Simulation summary

1. TiSe2O6 in P21/c, +3% (100) biaxial strain: SevenNet-0 (machine-learned potential) energy difference ΔE with respect to the unstrained lattice 1.556 meV atom⁻¹, direction-averaged in-plane stress σ_ip (positive for tension) 0.596 GPa
2. Mg3Y2P4 in P-43m: MACE-MPA-0 (machine-learned potential) modulus of rigidity (Hill average) 15.14 GPa, E_VRH 41.93 GPa, C11 92.86 GPa, C12 44.20 GPa, C44 10.92 GPa, Poisson's ratio from the Hill-averaged bulk and shear moduli 0.384
3. NaSbS3 in R3c: PET-OMAD-S (machine-learned potential) ΔH_f -0.3 eV/atom
4. CaO: r2SCAN meta-GGA atomic volume 14 Å³ per atom [experimental value: volume = 13.92 Å³/atom (298 K, diffraction)]
5. Al2Cu in P-3m1, +2% (0001) biaxial strain: r2SCAN meta-GGA minimum optical phonon frequency ω_min at the Γ point (imaginary modes negative) 156.1 cm^-1
6. ordered CsTlBr1.5Cl1.5 in Fmm2: revTPSS atomic volume 38 Å³ per atom
7. ordered InP0.5As0.5 in P-4m2, +0.8% (110) biaxial strain: DFT-LDA minimum optical phonon frequency ω_min at the Γ point (imaginary modes negative) 56.86 cm^-1
8. WVO4 in Cmmm: DFT (PBE) atomic volume 11 Å³ per atom
9. CuGaSiO4 in Cc: DFT (PBEsol) (remark: doubtful: it includes the strain energy of another functional's geometry) ΔH_f -1.8 eV/atom
10. Mo3CrN4 in P-3m1, P3m1 ordering, 12% unlike pairs: DFT (PBE) N(E) within ~0.4 eV of E_F 0.576 states/eV per atom
11. ordered PbSe0.5S0.5 in P4/mmm, +2.4% [001] uniaxial strain: DFT (PBE) atomic volume 29 Å³ per atom
12. ordered Sn0.25Ge0.75O2 in Immm, ε = +2.4% along [010], all other strain components zero: HSE06@PBE calculated energy band gap 2.7 eV